DFT results

Crystal  Symmetry  Method  Result  observed
GeH3Cl  Cmc21  HSE06+D3  calculated minimum direct band gap 6.16 eV; mass density 2.34 g cm⁻³  -
TaNiTe  P2<sub>1</sub>/m  DFT (PBE)  mean atomic volume 21.2 Å^3/atom  -
CoMnB<sub>2</sub>  P2<sub>1</sub>/m  DFT (r2SCAN)  max. atomic moment 2.15 Bohr magnetons; magnetic polarization J 0.00 T; absolute spin polarisation at the Fermi level 0.0 %; energetic preference for ferromagnetism over the lowest-lying alternative ordering -10 meV per magnetic atom  Co0.5Mn0.5B (alloy, Pnma): saturation moment per atom 0.4245 μB (VSM)
Si<sub>2</sub>I<sub>5</sub>  P-1  hybrid DFT (HSE06)  calculated band-gap energy 2.59 eV  -
NbCs<sub>2</sub>SBr<sub>5</sub>  I4mm  hybrid DFT (HSE06)  calculated minimum direct band gap 2.54 eV; mass density 3.97 g cm⁻³  -
MgBi<sub>2</sub>Se<sub>2</sub>S<sub>2</sub>  R-3m  HSE06+D3  mean atomic volume 23.7 Å^3/atom  -
YF<sub>3</sub>  P6<sub>3</sub>/m  hybrid DFT (HSE06)  calculated minimum direct band gap 10.61 eV; mass density 4.49 g cm⁻³; energy relative to competing phases 6 meV per atom  YF3 (Pnma): density 5.069 g/cm³
AuMg<sub>3</sub>  P6<sub>3</sub>/mmc  DFT (PBEsol)  mean atomic volume 19.9 Å^3/atom  volume 19.72 Å³/atom (diffraction)